Calculated properties

Compound & Space group & Case & Method & Remark & Result & experimental value \\
\hline
ordered Mg$_{0.5}$Hg$_{0.5}$S & R$\bar{3}$m, no. 166 & - & DD-RSH-CAM & - & computed smallest direct gap 3.448 eV & - \\
γ-Si3N4 & Fd-3m & +0.8% uniaxial strain along [001] & M06 & - & computed smallest direct gap 5.694 eV & unstrained Si3N4 (cubic spinel, Fd-3m): band gap = 4.8 eV (powder, soft X-ray absorption and emission spectroscopy) \\
ordered Rb$_{1.25}$K$_{0.75}$S & Pm, no. 6 & - & r²SCANh & - & computed smallest direct gap 3.217 eV & - \\
Bi3SbSe3Te3 & R3m & - & sX-LDA & - & computed smallest direct gap 0.532 eV & - \\
GaAl4P5 & I-4 & +1% biaxial strain in the (110) plane & TM & - & computed smallest direct gap 1.919 eV & - \\
As$_3$GaIn$_4$P$_2$ & Imm2, no. 44 & - & GW (G₀W₀@r²SCAN) & - & computed smallest direct gap 0.802 eV & - \\
CoGaRuTi & F$\bar{4}$3m, no. 216 & at 4 GPa & HSE06 & doubtful & computed smallest direct gap 0.457 eV & - \\
alpha-Bi$_2$O$_5$Se & - & +0.8% biaxial strain in the (100) plane & HSE06+D3(BJ) & - & computed smallest direct gap 4.137 eV & - \\
MgSe$_3$TeZn$_3$ & P3m1, no. 156 & -1% biaxial strain in the (11-20) plane & DD-r²SCANH & - & computed smallest direct gap 1.948 eV & - \\
ordered LiCl$_{0.5}$Br$_{0.5}$ & P$\bar{4}$m2, no. 115 & at 2 GPa & AM05 & - & computed smallest direct gap 5.457 eV & - \\
Ga$_3$N$_4$Y & Pmm2, no. 25 & on the lattice of InGa3N4 & PBEsol & - & computed smallest direct gap 1.939 eV & - \\
AlBeGaTe$_4$ & I$\bar{4}$, no. 82 & +0.8% biaxial strain in the (001) plane & TASK & - & computed smallest direct gap 2.673 eV & - \\
Cd$_3$SSe$_4$Zn$_2$ & Imm2, no. 44 & - & HSE06 & - & computed smallest direct gap 1.872 eV & - \\
KAlTe2 & I4/mcm & - & evGW@r²SCAN & - & computed smallest direct gap 3.383 eV & - \\
AgBS$_2$ & Cc, no. 9 & at 4 GPa & HSE06 & - & computed smallest direct gap 1.788 eV & - \\
BiNbO$_4$ (bismuth niobate) & Cmc2$_1$, no. 36 & +0.75% uniaxial strain along [010] & HSE06 & - & computed smallest direct gap 3.982 eV & BiNbO4 (P-1): optical gap = 3.36 eV (at an unstated temperature, by diffuse reflectance, on a polycrystal) \\
Al$_2$I$_2$SSe & P$\bar{1}$, no. 2 & - & HSE06+D3 & - & computed smallest direct gap 2.792 eV & - \\
MgSe$_2$Sn & P6$_3$mc, no. 186 & -0.8% uniaxial strain along [1-100] & HSE06 & - & computed smallest direct gap 2.067 eV & - \\
Br$_2$HgI$_2$Li$_2$ & P1, no. 1 & - & LAK & - & computed smallest direct gap 2.725 eV & - \\
ZrS$_2$ (zirconium(IV) sulfide) & R$\bar{3}$m, no. 166 & - & vdW-DF & - & computed smallest direct gap 1.647 eV & - \\
Sc4TiO8 & C2/m & +1.5% biaxial strain in the (010) plane & DD-r²SCANH & - & computed smallest direct gap 5.382 eV & - \\
Ba2HfS4 & I4/mmm & -1.5% biaxial strain in the (001) plane & HISS+SOC & - & computed smallest direct gap 2.090 eV & - \\
GeIKO$_6$ & P312, no. 149 & - & r2SCAN & - & computed smallest direct gap 3.582 eV & - \\
MgGeO3 & P21/m & +1.2% biaxial strain in the (001) plane & LDA & - & computed smallest direct gap 3.347 eV & unstrained MgGeO3 (Pbca): optical gap = 5.68 eV (polycrystal, 295 K, diffuse reflectance) \\
InMoO4F & C2/m & +1.5% uniaxial strain along [001] & HSE06 & - & computed smallest direct gap 5.551 eV & - \\
AsRbSn & P3m1, no. 156 & - & HSE06 & - & computed smallest direct gap 0.720 eV; hole mass (harmonic mean over directions) 0.309 m_e; shear modulus (Hill average) 15.43 GPa; Young's modulus (Hill average) 38.93 GPa; elastic constant C11 57.64 GPa; elastic constant C12 14.41 GPa & - \\
Br$_2$ClF$_4$IK$_4$ & Amm2, no. 38 & - & HSE06 & - & computed smallest direct gap 3.282 eV; hole mass (harmonic mean over directions) 1.771 m_e & - \\
Ba3SSe2 & Immm & on the lattice of Sr3SSe2 & LDA+SOC & - & computed smallest direct gap 1.266 eV & - \\
AlAs$_3$GaIn & P3m1, no. 156 & +1.5% uniaxial strain along [0001] & HSE06 & - & computed smallest direct gap 0.934 eV & - \\
BaO$_3$Sb & R$\bar{3}$, no. 148 & -2.25% biaxial strain in the (11-20) plane, other dimensions held & GW (G₀W₀@r²SCAN) & - & computed smallest direct gap 2.966 eV & unstrained BaO3Sb (breathing-distorted cubic perovskite, Fm-3m): smallest direct gap = 2.54 eV (powder, 300 K, diffuse reflectance spectroscopy) \\
zinc blende cuprous bromide & - & - & DD-r²SCANH & - & computed smallest direct gap 1.659 eV & band gap = 2.94 eV (cubic, 293 K) \\
ordered In$_{0.4}$Ga$_{0.6}$N & Imm2, no. 44 & - & r2SCAN & - & computed smallest direct gap 0.814 eV & In0.4Ga0.6N (alloy, P63mc): band gap = 2.05 eV (film, optical transmission) \\